- Co-Fe compound CoFe (Amm2): PBEsol magnetization M 2.14 μ_B/atom [measured: CoFe (Pm-3m): saturation moment per atom = 2.4 μB (nearly complete atomic order)]
- As1 Ga1 In2 N2 (P3m1), +2% uniaxial strain along [0001]: PBE ΔE vs. the undeformed cell 3.170 meV per atom, tension-positive uniaxial stress 2.847 GPa
- Ge1 N4 Sn2 (P2_1/m), +1.8% shear strain between [100] and [010]: r2SCAN+D3(BJ) ΔE vs. the undeformed cell 0.538 meV per atom, shearing stress 0.636 GPa
- Ge1 O6 Pb1 Si1 (P2): PBE harmonic mean of the directional hole effective masses 3.111 m₀
- As1 Ga3 P1 Sb1 (P3m1): PET-OMat-S (machine-learned potential) heat of formation -0.24 eV/atom
- B1 Ba1 F4 I1 (F-43m), on the lattice of SrBF4I: PBE lowest zone-center optical phonon frequency (negative if imaginary) 52.79 cm⁻¹
- Bi1 Cu1 O1 Te1 (P4/nmm): PBEsol volume per atom 19.0 Å3/atom
- Zr3WRu2Si3 (zirconium tungsten ruthenium silicide) (Amm2), +0.5% biaxial strain in the (100) plane: PBEsol d_max from Ru to its first coordination shell 3.030 Å, ε⊥ (normal to the (100) plane) -0.554 %
- ordered In0.5Al0.5N (I-42d): r²SCAN density 5.539 g cm⁻³, ⟨dNN⟩ 1.964 Å, lattice constant a 4.709 Å, length of lattice vector c 9.183 Å, closest interatomic contact involving indium 2.165 Å
- Hg6S2SeTe3 (Cm): SevenNet-0 (machine-learned potential) (remark: without LO-TO splitting) highest phonon wavenumber at q = 0 (without LO–TO splitting) 221 cm⁻¹
- Mg2Zn3O5 (Cm), -1.2% biaxial strain in the (001) plane: r²SCAN volume per atom 11.7 Å3/atom
- Ta-Co compound TaCo2 (Fd-3m), on the lattice of TaV2: PBE (remark: doubtful) maximum site-projected spin moment 0.001 μB, spin polarisation in the vicinity of the Fermi level -18.11 %
- K4CdP2 (R-3m), +3% uniaxial strain along [0001]: revPBE+D3(BJ) ΔE vs. the undeformed cell 3.521 meV per atom, tension-positive uniaxial stress 1.119 GPa
- rutile germanium dioxide (P4_2/mnm), -3.6% uniaxial strain along [001]: PBE0@PBE calculated min. direct gap 4.606 eV [measured: unstrained GeO2 (rutile, P42/mnm): optical gap = 5.35 eV (direct-allowed transition)]
- ordered Sn0.75Si0.25O2 (P2/m): HSE06@PBE calculated min. direct gap 2.849 eV
- Ce3ZrO8 (cerium zirconium oxide) (C2/m), at 5 GPa: PBE calculated min. direct gap 2.236 eV
- Li2Sn2C3 (R3m), +1.6% biaxial strain in the (0001) plane: PBE average DOS within approximately ±0.2 eV of the Fermi level 0.369 states/eV per atom, ΔE vs. the undeformed cell 4.542 meV per atom, avg. in-plane stress (+ = tension) 2.886 GPa
- CdZnSSe (P3m1), -2.4% uniaxial strain along [0001]: Stillinger-Weber (force field) lowest zone-center optical phonon frequency (negative if imaginary) 93.96 cm⁻¹
- Ge3SiO8 (P2/m): PBE volume per atom 9.4 Å3/atom
- TaWSi4 (tantalum tungsten silicide) (Cmmm), -2.25% uniaxial strain along [001]: PBEsol lowest zone-center optical phonon frequency (negative if imaginary) 144.5 cm⁻¹
- Ru2GeSi (P21): optB86b-vdW (remark: doubtful: the gap is so narrow that the bands may be crossed or inverted) calculated bandgap 0.12 eV [measured: RuSi0.5Ge0.5 (alloy, P213): band gap = 0.2 eV (electrical transport)]
- ordered In0.5Al0.5Sb (P-4m2): PBEsol+D3(BJ) (remark: without LO-TO splitting) highest phonon wavenumber at q = 0 (without LO–TO splitting) 318 cm⁻¹
- LuCu2InO4 (lutetium copper indium oxide) (P-3m1): r2SCAN+D3(BJ) calculated bandgap 1.00 eV
- NbMoS4 (niobium molybdenum sulfide), two-dimensional crystal: PBE average DOS within approximately ±0.2 eV of the Fermi level 0.479 states/eV per atom
- CuBiSCl2 (Cmcm), -1% uniaxial strain along [010]: PBE ΔE vs. the undeformed cell 0.250 meV per atom, tension-positive uniaxial stress -0.256 GPa
- Li1 Sb1 Te2 (C2/m): HSE06 calculated bandgap 0.92 eV
- hexagonal GST-147 (P-3m1), +1.5% biaxial strain in the (0001) plane: rev-vdW-DF2 ε⊥ (normal to the (0001) plane) -1.596 %
- Hf2NbCN2 (P-3m1): SevenNet-0 (machine-learned potential) heat of formation -1.28 eV/atom
- I1 In1 Te1, two-dimensional crystal, +1.5% uniaxial strain along a shortest lattice vector: HSE06@PBE CBM depth below vacuum 4.07 eV
- Y-Sc-Ni-Ga compound YScNi2Ga10 (Pmmm): MACE-MPA-0 (machine-learned potential) lowest zone-center optical phonon frequency (negative if imaginary) 51.95 cm⁻¹
- ordered CdS0.5Te0.5 (R3m): Stillinger-Weber (force field) lowest zone-center optical phonon frequency (negative if imaginary) 72.11 cm⁻¹
- SrPbTi2S6 (P4/mmm): LDA average DOS within approximately ±0.2 eV of the Fermi level 0.299 states/eV per atom